Simulation summary

Q: What does SevenNet-l3i5 (machine-learned potential) give for SrAg4 [I4/mmm] (remark: without LO-TO splitting)?
A: The top zone-centre optical mode is 170 1/cm.

Q: What does DFT-PBEsol give for Mg2CdO3 [P4_2/mmc]?
A: The ΔH_f is -2.03 eV/atom.

Q: What does r2SCAN+SOC give for LaPtGaN [P4/nmm]?
A: The ΔH_f is -1.14 eV/atom.

Task: estimate the MACE-MPA-0 (machine-learned potential) result for Bi2SiO5 [Cmc21] (-0.5% biaxial strain in the (100) plane).
Answer: average volume per atom 14.5 Å³ per atom

Task: estimate the PBEsol+D3(BJ) result for RbO2Cl [Cmcm] (shear strain of +5.4% between the [001] and [100] directions).
Answer: calculated band gap E_g 2.23 eV

Task: estimate the DFT-PBEsol result for La3NOS2 [C2/m].
Answer: conduction-band effective mass 0.98 m_e

Q: What does vdW-DF-C09 give for W2MoRu [Fm-3m]?
A: The average volume per atom is 15.2 Å³ per atom.

Q: What does DFT-r2SCAN give for GaAl2As3 [Imm2] (at 1 GPa) (remark: without LO-TO splitting)?
A: The top zone-centre optical mode is 368 1/cm.

Task: estimate the MEAM (force field) result for CaF2-type platinum dialuminide (-3.6% strain along [001], no Poisson relaxation) (remark: without LO-TO splitting).
Answer: top zone-centre optical mode 452 1/cm

Q: What does DFT-PBEsol give for Mg3Hg2O5 [R-3m] (remark: doubtful)?
A: The mean electronic dielectric constant ε_∞ is 6.324 and the static refractive index n(0) averaged over directions is 2.515.

Q: What does DFT-PBEsol give for Sr2MgAu [R3m]?
A: The lowest optical-branch frequency at the BZ center (negative for an imaginary mode) is 62.38 1/cm, the basal-plane resistivity due to electron-phonon scattering at 300 K is 25.12 uOhm cm, the phonon-induced electrical resistivity in the c direction at 300 K is 29.89 uOhm cm, the electron-phonon coupling parameter is 0.319 and the mean free path of electrons at 300 K is 7.413 nm.

Task: estimate the MACE-MPA-0 (machine-learned potential) result for Sr2Pd3Ge [R-3m].
Answer: ΔH_f -0.69 eV/atom

Q: What does DFT (LDA) give for CsSrInI6 [P312] (remark: doubtful: it includes the strain energy of another functional's geometry)?
A: The ΔH_f is -1.41 eV/atom.

Task: estimate the r2SCAN-L result for Pt10InSn [C2/m].
Answer: average DOS within approximately ±0.4 eV of the Fermi level 0.866 states/eV per atom and energy relative to the composition-weighted average of Pt5In and Pt5Sn in their C2/m forms -2.684 meV per atom

Q: What does WC give for MgZn2CdTe4 [Pm]?
A: The conduction-band effective mass is 0.09 m_e.

Task: estimate the DFT (LDA) result for Ga2SSe2 [Imm2].
Answer: conduction-band effective mass 0.14 m_e

Q: What does rSCAN give for Ag3P (trisilver phosphide) [Pmmn]?
A: The average DOS within approximately ±0.2 eV of the Fermi level is 0.168 states/eV per atom.

Q: What does DFT (LDA) give for Ti2Al [P6_3/mmc] (keeping the Ti2Sn lattice)?
A: The average DOS within approximately ±0.2 eV of the Fermi level is 1.282 states/eV per atom.

Task: estimate the DFT-r2SCAN result for Cs3BS3 [P6_3/m].
Answer: average volume per atom 51.9 Å³ per atom
Measurements on Cs3BS3 (P21/c) find a volume of 33.02 Å³/atom (diffraction).

Task: estimate the DFT-r2SCAN result for Lu3GeS2 [P-3m1] (keeping the Sc3GeS2 lattice).
Answer: average DOS within approximately ±0.2 eV of the Fermi level 0.285 states/eV per atom, direction-averaged Drude plasma frequency 4.262 eV, Drude plasma frequency for light polarized in the basal plane 4.493 eV, Drude plasma frequency for light polarized along c 3.758 eV, mean ρ_0 × λ over crystal directions 19.24 10⁻¹⁶ Ω m² and basal-plane ρλ 17.29 10⁻¹⁶ Ω m²

Q: What does WC give for Cu3InC [Pm-3m]?
A: The average DOS within approximately ±0.2 eV of the Fermi level is 0.327 states/eV per atom.

Task: estimate the DFT-r2SCAN result for anatase-type zirconium oxide (biaxially strained by +2.4% in the (110) plane).
Answer: (110) out-of-plane strain -3.065 %

Task: estimate the DFT-r2SCAN result for L11 PtCu [R-3m].
Answer: basal-plane resistivity due to electron-phonon scattering at 300 K 2.874 uOhm cm, phonon-induced electrical resistivity in the c direction at 300 K 4.915 uOhm cm, electron-phonon coupling parameter 0.159 and mean free path of electrons at 300 K 27.67 nm

Q: What does r2SCAN+SOC give for A15 V3Sn (biaxially strained by +1% in the (001) plane)?
A: The average DOS within approximately ±0.2 eV of the Fermi level is 1.347 states/eV per atom, the strain energy per atom is 2.446 meV per atom and the mean in-plane normal stress in the tension-positive convention is 2.395 GPa.